With HSE06, we obtain for a (11-20) film of V3PO7 (about 8 Å thick (on the ordered crystal's own axes), with Mn for the outermost V) a magnetic moment per atom of 0.73 μB per atom. With PBEsol, we obtain for B19 TiAu(100) (space group #51) (4.6 Å film) a magnetic moment per atom of 0.61 μB per atom. With r2SCAN, we obtain for YFe4Si2 (space group #136) (remark: doubtful: it relaxed to a cell whose proportions differ from the given one's by over 8%) a magnetic moment per atom of 1.35 μB per atom. Experimentally, SrRuO3 (orthorhombic distorted perovskite (GdFeO3 type), Pnma) has a saturation moment per atom of 0.28 μB (high-field magnetization). With MS2, we obtain for cubic SrRuO3 (space group Pm-3m) a magnetic moment per atom of 0.40 μB per atom. With HSE06, we obtain for the (110) surface of MnAuAg (space group I4mm) (9.4 Å film) a magnetic moment per atom of 1.55 μB per atom. With BEEF-vdW, we obtain for MnFe2PtPd2 (space group #2) a magnetic moment per atom of 1.76 μB per atom. With PBEsol, we obtain for Ir2Ni(001) (space group #62) (3.9 Å film) a magnetic moment per atom of 0.42 μB per atom. With r2SCAN, we obtain for CeNi2P2(100) (space group #139) (3.9 Å film) a magnetic moment per atom of 0.23 μB per atom. Calculations on PtSnV2Se8 (space group #12) with LDA yield a magnetic moment per atom of 0.19 μB per atom. Calculations on PbMn2I6 (space group #12) with HSE12s yield a magnetic moment per atom of 1.11 μB per atom. With r2SCAN, we obtain for CoPtNiCuAl4 (space group I4mm) a magnetic moment per atom of 0.15 μB per atom. Calculations on ScVO3 (space group #148) with PBEsol yield a magnetic moment per atom of 0.40 μB per atom. With OFR2, we obtain for a sheet of CoRe2O8 (space group #164) (2 layers) a magnetic moment per atom of 0.27 μB per atom. Calculations on SnIrPtO6 (space group #8) with LDA yield a magnetic moment per atom of 0.00 μB per atom. With TM, we obtain for NbNiSi2 (space group #129) a magnetic moment per atom of 0.12 μB per atom. Calculations on Mn2NiAl3 (space group #123) with optB86b-vdW yield a magnetic moment per atom of 0.77 μB per atom. Calculations on Cs2AuMnBr6(100) (space group #139) (7.7 Å film) with HISS yield a magnetic moment per atom of 0.40 μB per atom. With r2SCAN, we obtain for the (001) surface of Fe3Co4 (space group I4/mmm) (9.8 Å film) a magnetic moment per atom of 2.22 μB per atom. Calculations on RbMnVBr6(11-20) (space group #149) (10.0 Å film) with vdW-DF-cx yield a magnetic moment per atom of 0.78 μB per atom. With MVS, we obtain for MnIr2Al4(0001) (space group #166) (6.7 Å film) (remark: doubtful) a magnetic moment per atom of 0.44 μB per atom. Calculations on MgNiO2 (space group P-6m2) with r2SCAN yield a magnetic moment per atom of 0.50 μB per atom. With r2SCAN, we obtain for RuFeIrSi(110) (space group #216) (8.3 Å film) a magnetic moment per atom of 1.06 μB per atom. Calculations on the (110) surface of Sc5FeZn4 (space group P4/mmm) (9.1 Å film) with r2SCAN yield a magnetic moment per atom of 0.04 μB per atom. With HSE06, we obtain for Na3CoO2(100) (space group #136) (13.9 Å film) a magnetic moment per atom of 0.33 μB per atom. With MS-PBEl, we obtain for KV2Br3Cl3 (space group #8) a magnetic moment per atom of 0.56 μB per atom. Calculations on HoAu2 (space group I4/mmm) with PBEsol+SOC yield a magnetic moment per atom of 1.19 μB per atom. With PBEsol, we obtain for Cs2IrClBr5(100) (space group #107) (3.7 Å film) a magnetic moment per atom of 0.11 μB per atom. With HSE06, we obtain for ErTlSe2 (space group #166) a magnetic moment per atom of 0.75 μB per atom. Calculations on Mn3Cr5Co (space group #44) with PBEsol yield a magnetic moment per atom of 0.34 μB per atom. With PBEsol, we obtain for Ni3AgC (space group #221) a magnetic moment per atom of 0.12 μB per atom. With HSE06, we obtain for VNbO4 (space group Pbcn) a magnetic moment per atom of 0.33 μB per atom. Calculations on ZrCo4P2(001) (space group #136) (7.0 Å film) with r2SCAN yield a magnetic moment per atom of 0.84 μB per atom.